formula, symmetry, case, experiment, theory, volume [Å3/atom]
N4TiV2W, Pmm2, ε_biax = -1.6% in the (001) plane, -, PET-OMat-S (machine-learned potential), 9.1
cubic BiNa3, -, -, -, MACE-MPA-0 (machine-learned potential), 28.4
Ge3Si3N8, P-6, -3% biaxial strain in the (0001) plane, -, PBE, 11.1
ZrMo3N4, P-3m1, at 9 GPa, -, r2SCAN, 10.2
ordered Ge0.125Si0.875, Cmm2, at 1.5 GPa, -, Tersoff (force field), 21.2
Al2B3GaN6, Cm, uniaxial strain ε = +0.75% along [010], -, PBE+D3(BJ), 8.9
ZnSiO3, C2/m, +2% uniaxial strain along [010], unstrained ZnSiO3 (C2/c): volume = 11.05 Å³/atom (diffraction), MACE-MPA-0 (machine-learned potential), 10.0
WMo3O12, Pm, -, -, rev-vdW-DF2, 12.7
Li4BaMgSi2, Pmm2, -1.2% biaxial strain in the (100) plane, -, r2SCAN, 20.7
AlBN2, Pmm2, at 1 GPa, -, rev-vdW-DF2, 11.4
GeSiTiV, Pm, ε_biax = +1.6% in the (010) plane, -, PET-MAD-S 1.6 (machine-learned potential), 14.6
C2TiV, P4/mmm, -, -, r2SCAN, 9.5